Computed values

| Compound | Space group | System | Method | Remark | Calculated band gap [eV] | lab value |
|---|---|---|---|---|---|---|
| La2RuZn3 | R-3m | - | DFT-LDA | - | 0.00 | - |
| GeBi4Te7 | #164 | biaxial ε∥ = -3%, (0001) plane | HSE | - | 0.93 | unstrained GeBi4Te7 (P-3m1): band gap 0.22 eV (0 K) |
| MnO | #36 | biaxial ε∥ = -1%, (001) plane | PBEsol+DMFT | - | 2.13 | unstrained MnO (Fm-3m): band gap 3.7 eV |
| ordered Si0.5Ge0.5 | #187 | - | CAM-B3LYP | - | 3.50 | Si0.5Ge0.5 (alloy, amorphous): optical gap 1.43 eV (film, hydrogenated a-Si,Ge:H, about 50 at.% Ge, magnetron sputtered, Tauc plot) |
| LaNbO4 | #141 | - | HSE | - | 5.82 | LaNbO4 (C2/c): optical gap 4.35 eV (from a fit that allows for excitons, at an unstated temperature, by diffuse reflectance, on a powder) |
| NbTaV | #74 | [100]–[001] shear strain: +3% | GGA-PBEsol | - | 0.00 | - |
| SnPS3 | R-3 | - | HSE | - | 2.09 | - |
| ordered Mg0.25Zn0.75O | #65 | -1.6% strain applied along the [100] axis | HSE | - | 3.18 | Mg0.25Zn0.75O (alloy, P63mc): band gap 3.83 eV (film, optical absorption) |
| FrRb2TaO4 | #121 | biaxial ε∥ = +1%, (001) plane | HSE | - | 4.80 | - |
| RbLuS2 | #194 | using the RbScS2 cell parameters | rev-vdW-DF2 | - | 1.88 | RbLuS2 (R-3m): band gap 4.0 eV (doped, band edge in photoluminescence excitation) |
| CaFeBiHfO6 | #146 | - | HSE | not the ground state | 2.96 | - |
| SiCl4 | #217 | - | PBE0-1/3 | - | 8.70 | - |
| Ti4AsSbBi2 | P2/m | - | rev-vdW-DF2 | - | 0.00 | - |
| TaGaSeCl4 | #5 | - | r²SCAN+rVV10 | - | 1.93 | - |
| PbHgSn2Se4 | Pmmm | - | HSE | - | 0.00 | - |
| Li3GdAs2 | #164 | - | PBE0 | doubtful | 0.90 | - |
| Sn4Ge3PbSi2 | #160 | - | r²SCAN | - | 0.00 | - |
| RuCo2Ni2 | #166 | biaxial ε∥ = +1.6%, (0001) plane | HISS | - | 0.00 | - |
| B3P2Sb | #156 | biaxial ε∥ = +1%, (0001) plane | PBE0 | - | 1.71 | - |
| Rb2LiScF6 | #225 | - | M08-HX | - | 12.61 | - |
| ordered Ta0.75Nb0.25AsSe | #6 | - | HSE03 | - | 0.00 | - |
| Mg2YNi2 | #139 | - | PBEsol+DMFT | - | 0.00 | - |
| BaSrBiAsO6 | R3 | - | HSE | - | 2.83 | - |
| ordered Ba0.75Sr0.25C2 | #5 | - | GGA-PBEsol | - | 2.09 | - |
| MoV2C2 | R-3m | on the lattice of TiV2C2 | GGA-PBEsol | - | 0.00 | - |
| zincblende InP | #216 | uniaxial strain ∥ [110]: +2.4%, transverse dimensions constant | HSE | - | 1.16 | unstrained InP (cubic (-43m), F-43m): band gap 1.35 eV |
| ZnGa2STe3 | P1 | - | HSE | - | 1.90 | - |
| CsAgAlF6 | #5 | - | optB88-vdW | - | 0.00 | - |
| TiAu2 | #139 | - | WC | - | 0.00 | - |
| CdGe4Te5 | #139 | using the CdSn4Te5 cell parameters | r²SCAN | - | 0.00 | - |
| Cu2B2S3Se | C2 | +1% biaxial strain in the (001) plane | DD-RSH-CAM | - | 2.97 | - |
| CdZn4Se4Te | R3m | +1.6% biaxial strain in the (11-20) plane, other dimensions held | r²SCAN | doubtful: the gap is so narrow that the bands may be crossed or inverted | 0.10 | - |